Calculated properties

tin silicide (SnSi7) (P3m1, trigonal), (0001) plane strained biaxially by +1.2% by GFN1-xTB (tight binding) (remark: doubtful: the gap is so narrow that the bands may be crossed or inverted) => calculated smallest valence-to-conduction band gap at the same k-point 0.351 eV
radium calcium selenide (RaCaSe2) (R-3m, rhombohedral) by DFT (PBEsol) => lowest zone-centre optic mode frequency (negative when imaginary) 80.60 cm^-1, mean electronic dielectric constant ε∞ 5.763, long-wavelength refractive index n∞ averaged over polarisation directions 2.401, refractive index difference ne − no 0.044
W3Pt intermetallic (P2/m, monoclinic) by optB88-vdW => electronic density of states near the Fermi level (within about 0.4 eV) 0.757 states/eV per atom
Tl2NaInF6 (I4/m) by HSE06 hybrid DFT => average volume per atom 16.9 Å³/atom
Br3F (Cmc2_1, orthorhombic), pressure: 2 GPa by DFT-LDA => lowest zone-centre optic mode frequency (negative when imaginary) 11.11 cm^-1
TiAsPS6 (R3, rhombohedral) by r2SCAN+D3(BJ)-ATM => electron effective mass m* 2.30 m_e
AuSbSe2 (R-3m) by WC (remark: doubtful: it includes the strain energy of another functional's geometry) => formation enthalpy 0.00 eV/atom
NbMoSe3Te (P3m1, trigonal), (0001) plane strained biaxially by -1% by rVV10 => electronic density of states near the Fermi level (within about 0.2 eV) 0.568 states/eV per atom, strain energy 2.437 meV atom⁻¹, mean in-plane stress (negative in compression) -1.685 GPa
ZrIrP (P-62m) by r2SCAN meta-GGA => average volume per atom 15.5 Å³/atom
alpha-SnS (Pnma), +3% biaxial strain in the (001) plane by DFT (PBEsol) => average volume per atom 24.0 Å³/atom; vs expt.: unstrained SnS (Pnma): volume = 24.31 Å³/atom (diffraction)
Na5CuSbAs (R3m, rhombohedral) by PET-MAD-S 1.6 (machine-learned potential) (remark: without LO-TO splitting) => highest Γ-point phonon frequency 283 cm^-1
Ca2PdCuAl4 intermetallic (Amm2, orthorhombic) by PET-MAD-S 1.6 (machine-learned potential) => average volume per atom 19.6 Å³/atom